First-principles data

YZrRe4 (No. 186), (10-10) face by r2SCAN => vacuum work function 3.45 eV
Li8MgNi (No. 129), (110) face by r2SCAN => vacuum work function 3.20 eV
WRu2Os (No. 63), (221) face by r2SCAN => vacuum work function 4.92 eV
Ti5V4C6 (C2/m), (001) surface by r2SCAN => vacuum work function 4.58 eV
Sc2GeAs (No. 166), (10-14) face by r2SCAN => vacuum work function 4.50 eV
Zn3SbTe2 (No. 36), (190) face by r2SCAN+rVV10 => vacuum work function 5.16 eV
Ti3Ir2Au2C2 (P-3m1), (0001) surface by r2SCAN => vacuum work function 5.25 eV
Y4GaN3 (No. 194), (10-12) face by r2SCAN => vacuum work function 2.84 eV
Th4AgHg (No. 97), (332) face by r2SCAN+rVV10 => vacuum work function 3.56 eV
Sc3As2S (No. 71), (103) face by r2SCAN+rVV10 => vacuum work function 3.49 eV
tantalum diselenide (TaSe2) (No. 190), (0001) face by r2SCAN+rVV10 => vacuum work function 5.50 eV; vs expt.: TaSe2 (P63/mmc): work function 5.5 eV (film, 4 layers, in-situ ultraviolet photoemission)
V8Ge5C4 (No. 187), (0001) face by r2SCAN => vacuum work function 5.47 eV